First-principles data

Within r2SCAN meta-GGA, tetragonal TmAgTe₂(1 0 0) is found to have a non-dissociative H₂ adsorption energy with the r2SCAN functional of -0.21 eV.
La₂Ti₂O₇ (space group #36) (ion: Cu, by: interstitial, directions: 1) was studied in r2SCAN (on a learned potential's structures, which DFT didn't relax again where its forces were small, with any size correction from that potential's own relaxations), where its copper interstitial migration energy along the most favorable pathway equals 0.462 eV.
Ba₃CrO₆ (space group #148) was studied in DFT (PBEsol), where its V/N equals 16 Å3/atom.
NpTi2O6 (space group C2/m) was studied in r2SCAN meta-GGA, where its net magnetic moment μ equals 0.0 μ_B/atom.
Within HSE06 hybrid DFT, MgWO₄ (space group #12) is found to have a calculated min. direct gap of 5.93 eV and a bandgap calculated with spin–orbit coupling (SOC) of 5.88 eV. As measured, MgWO4 (P2/c) has an optical gap of 4.17 eV (at an unstated temperature, by ultraviolet–visible spectroscopy, on a sample made by solid-state reaction). As measured, MgWO4 (wolframite, P2/c) has a band gap of 4.06 eV (direct, optical absorption).
Within r2SCAN meta-GGA, the (102) surface of Nb2W3Mo4 (space group I4/mmm) is found to have a surface formation energy of 3.6 J/m^2.
The (101) surface of Mg2CdSe3 (space group Cc) was studied in r2SCAN meta-GGA, where its surface formation energy equals 0.5 J/m^2.
half-Heusler MgCuBi(1 1 1) was studied in r2SCAN meta-GGA, where its surface formation energy equals 0.9 J/m^2.
Ta₄CN (space group #12) was studied in r2SCAN meta-GGA, where its formation enthalpy equals -0.8 eV per atom.
Within a search for surface states (r2SCAN), AlAsO₃ (space group #148) is found to have a calculated intrusion of empty surface bands into the bulk gap of 0.00 eV, a calculated energy by which filled surface states extend into the bandgap of 0.00 eV and a calculated energy range of the band gap covered by surface states of 0.00 eV.
Ti₆₃Bi (space group #42) was studied in r2SCAN meta-GGA, where its density equals 4.81 g cm⁻³, its formation energy with respect to competing phases equals 30 meV/atom, its cohesive energy equals 4.63 eV per atom and its electronic DOS g(EF) equals 0.87 per eV per atom.
Within r2SCAN meta-GGA, CdAsP (space group #24) is found to have a shear modulus of 25 GPa and a Young's modulus E of 64 GPa.
Within r2SCAN+rVV10, the (011) surface of RbSnTe3 (space group P-1) (remark: perhaps lowered by a distortion) is found to have a surface formation energy of 0.3 J/m^2.
Within r2SCAN+rVV10, CdZn₄Se₄S (space group #44) is found to have a density of 5.24 g cm⁻³, a formation energy with respect to competing phases of 13 meV/atom and a cohesive energy of 3.02 eV per atom.
Ti3Pd7 (space group C2/m) was studied in r2SCAN meta-GGA (remark: the magnetic order is undecided), where its largest atomic magnetic moment equals 0.34 Bohr magnetons, its saturation magnetization equals 0.00 T, its absolute spin polarisation at the Fermi level equals 0.00 % and its energy of the lowest non-ferromagnetic order relative to the ferromagnetic state equals 0.0 meV per magnetic atom.
Y(NO₃)₃ (space group #14) was studied in r2SCAN+rVV10, where its net magnetic moment μ equals 0.0 μ_B/atom.
Zn₅TeSe₄ (space group #82) was studied in r2SCAN meta-GGA, where its calculated VBM–CBM gap equals 1.8 eV.
Within r2SCAN meta-GGA, the (10-10) surface of CdTi4N3 (space group P63/mmc) is found to have an electron work function of 3.4 eV.
Within the study of doping limits (r2SCAN, against HSE06's band edges), Ba₂SiTe₄ (space group #11) is found to have an n-type Fermi-level pinning position below the conduction band edge of 0.73 eV.
Hf₂CoIn(3 3 1) (space group #225) was studied in r2SCAN+rVV10, where its electron work function equals 4.3 eV.
TiMnGe (space group #189) was studied in r2SCAN meta-GGA, where its shear modulus equals 75 GPa and its Young's modulus E equals 184 GPa.
Y₂C₂S (space group #15) was studied in r2SCAN meta-GGA, where its shear modulus equals 59 GPa and its Young's modulus E equals 147 GPa.
Within r2SCAN meta-GGA, the (110) surface of A15 Mo3Pt (space group Pm-3n) is found to have a surface formation energy of 3.0 J/m^2.
Within r2SCAN, at 300 K with vibrations, HfNbO₄ (space group #109) is found to have a vibrationally corrected r²SCAN volume at 300 K of 12.34 Å3/atom.